First-principles data

ordered In0.5Al0.5Se (C2/c, No. 15) / PBEsol (remark: without LO-TO splitting) / ω_max(Γ) 406 cm-1
MgNi3B (Pm-3m, No. 221) / PBEsol / electron-phonon resistivity at 300 K 53.4 μΩ-cm
Ba2Nb2O7 (C2/m, No. 12), +3% axial strain in the [010] direction / r2SCAN / average volume per atom 20.5 Å³/atom
NiSiGe (F-43m, No. 216) / PBEsol / Debye characteristic temperature from elastic data 359.4 K
vacancy-ordered double perovskite cesium tellurium iodide / r2SCAN / lattice constant a 11.90 Å / density 4.555 g/cm³ / average nearest-neighbor distance ⟨d_NN⟩ 3.235 Å; vs observed: a = 11.709 Å (300 K, time-of-flight neutron powder diffraction), density = 4.83 g/cm³ (K2PtCl6 type, calculated from X-ray cell, X-ray powder diffraction)
half-Heusler VNiSb, external pressure of 2.5 GPa / CHGNet 0.3.0 (machine-learned potential) (remark: without LO-TO splitting) / ω_max(Γ) 136 cm-1
Cu4SnGeS6 (Cm), +3% biaxial strain in the (100) plane, other dimensions held / PET-OMat-S (machine-learned potential) / lowest zone-center optical phonon frequency (negative if imaginary) 52.44 cm-1
Mg5ZnTe6 (P31m) / PBEsol (remark: doubtful) / lattice thermal conductivity at 300 K, averaged over x, y and z 6.165 W/m-K / phonon thermal conductivity perpendicular to the c-axis at 300 K 5.940 W/m-K / lattice thermal conductivity κ_L along c at 300 K 6.616 W/m-K / directionally averaged lattice thermal conductivity at 300 K without isotope scattering 6.312 W/m-K